Simulation summary

D019 Ti$_3$In; r²SCAN; bulk modulus 116 GPa
tetragonal Ba$_{11}$Sr$_4$AgO$_{16}$ (space group I4/mmm); r²SCAN0; volume 20 Å³ per atom
triclinic Bi$_{17}$ScIn$_6$O$_{36}$ (space group P1); r²SCANh; energy of formation -1.4 eV per atom
chalcopyrite-type ZnGeP$_2$; an optimally tuned hybrid with spin-orbit coupling; theoretical band gap 1.9 eV [measured: band gap 2.2 eV (chalcopyrite, 298 K)]
L12 VPd$_3$; r²SCAN; largest atomic moment 1.86 μB; magnetisation 0.00 T; size of the spin polarisation at Fermi level 0.00 %; lead of parallel spins over the best other order -82 meV per magnetic atom
La2FeCrO6 (space group P21/c); r²SCAN+U; volume 12 Å³ per atom
Pr2AlTe (space group Cmcm); r²SCAN; energy of the cheapest swap of two unlike atoms 0.91 eV
orthorhombic Sc$_2$ZnN (space group Cmcm), (041) surface; r²SCAN; work function 3.8 eV
MgPtAl2 (space group Cmcm), (170) surface; r²SCAN; surface energy 1.2 J/m²
monoclinic HfZr$_5$C$_5$ (space group Cm), rich: C; r²SCAN; surface energy of the lowest termination of the easiest face at the C-rich limit 2.44 J/m²
tetragonal Al$_2$MoO$_6$ (space group P4$_2$/mnm); DD-r²SCANH with spin-orbit coupling; theoretical band gap 2.8 eV
rhombohedral Li$_2$ZrTeO$_6$ (space group R3); HSE06; volume 11 Å³ per atom [measured: volume 10.69 Å³/atom (diffraction)]
tetragonal Ga$_2$GeTe (space group I$\bar{4}$2d); r²SCAN; bulk modulus 53 GPa
rhombohedral Ba$_3$Sc$_4$O$_9$ (space group R$\bar{3}$m), wavelength: 589; HSE06 with independent particles, at long wavelengths; long-wave refractive index by independent particles on HSE06's bands 1.97; long-wave birefringence by independent particles on HSE06's bands 0.050
monoclinic KLiCdO$_2$ (space group C2/m); HSE06; theoretical least direct gap 2.80 eV; theoretical band gap with spin-orbit coupling 2.80 eV
cubic ScZr$_3$N (space group Pm$\bar{3}$m), cobalt interstitial defect; r²SCAN; binding energy of one added Co atom -0.64 eV; volume that one added Co atom takes up -0.1 Å³; change of the cell's net moment with one Co atom added 0.00 μB
GaTi3N2 (space group P63/mmc), (10-10) surface; r²SCAN (remark: on (10−10), O next to Ti, H to Ga and Ti); barrier to splitting adsorbed H2O in r2SCAN 0.34 eV; energy of H2O's fragments side by side in r2SCAN -1.76 eV; transition-state energy for splitting H2O in r2SCAN -0.461 eV
Cu2CdGeTe3Se (space group Cm), interstitial Ni; r²SCAN+rVV10, against HSE06's band edges; defect's donor level, below the conduction-band bottom 0.41 eV; defect's deepest level, from the nearer band edge 0.24 eV
orthorhombic ScSbO$_4$ (space group Cmmm); r²SCAN; volume 12 Å³ per atom
cubic HgCd$_3$S$_4$ (space group P$\bar{4}$3m), silver atom occupying a cadmium lattice site; r²SCAN+rVV10, against HSE06's band edges; defect's donor level, below the conduction-band bottom 1.63 eV; defect's acceptor level, above the valence-band top 0.65 eV; defect's deepest level, from the nearer band edge 0.65 eV; peak of the defect's emission 0.79 eV; defect's classical barrier to capture 0.71 eV
alpha-Pb3V2O8 (space group C2); r²SCAN; depth of the self-trapped hole's level 1.12 eV; hole self-trapping energy 0.33 eV; depth of the level of a hole self-trapped on O 0.00 eV
orthorhombic Ni$_5$B$_3$ (space group Cmcm), (131) surface, NM calculation; r²SCAN; surface energy 2.0 J/m²
monoclinic Ba$_3$B$_6$O$_{11}$F$_2$ (space group P2$_1$); HSE06; theoretical least direct gap 7.17 eV
ScTi3N (space group Pm-3m), (111) surface; r²SCAN; surface energy 1.7 J/m²
monoclinic LuSnF$_7$ (space group P2$_1$/c); the study of doping limits (r²SCAN, against HSE06's band edges); n-type doping limit below the conduction-band bottom 1.15 eV
triclinic NaSr$_2$Ge$_3$O$_8$(OH) (space group P$\bar{1}$); r²SCAN; net moment 0.0 μB per atom
orthorhombic Mg$_2$ZnO$_3$ (space group Cmc2$_1$); HSE06 with spin-orbit coupling where it matters, over all directions; mean electron mass 0.35 electron masses
hexagonal La$_2$RhGe$_3$ (space group P6/mmm); r²SCAN; volume 23 Å³ per atom
Sb8Te9 (space group R-3m); r²SCAN+D4; energy of formation -0.1 eV per atom
NiSb2O6 (space group P42/mnm); r²SCAN; bulk modulus 203 GPa
cubic Co$_{10}$GaB$_3$ (space group Fm$\bar{3}$m), sulfur interstitial defect; r²SCAN; binding energy of one added S atom -0.43 eV; volume that one added S atom takes up 7.1 Å³; change of the cell's net moment with one S atom added 1.02 μB
Pd (space group Fm-3m); r²SCAN; bulk modulus 184 GPa [measured: bulk modulus 180.8 GPa (fcc)]